First-principles data

Q: What does PBEsol give for Fe₂TeSO₈F₂ [C2] (remark: not the ground state)?
A: The aggregate compressional wave velocity VP is 4.617 km s⁻¹, the transverse sound velocity vt of the polycrystalline aggregate is 2.812 km s⁻¹ and the Debye temperature from elastic constants is 394.2 K.

Task: estimate the PBE result for a neutral Cd vacancy defect (site 2 of 8) in Cd₂SSe [Pm] (32-atom host supercell) (remark: doubtful: the moment doesn't fit the electron count, so bands are partly filled on this k-mesh).
Answer: net spin magnetic moment per cell 1.395 Bohr magnetons and largest local magnetic moment (spin contribution) 0.178 Bohr magnetons

Q: What does r2SCAN give for a neutral Al-on-Ir antisite in Ir3Al [Pm-3m] (32-atom cell, Ir-rich)?
A: The E_form is 0.42 eV.

Task: estimate the SevenNet-0+D3(BJ) (machine-learned potential) result for GaSe [P-6m2].
Answer: formation enthalpy -0.58 eV/atom
Experiment gives it a formation enthalpy of -159 kJ/mol, or -0.824 eV/atom (298 K).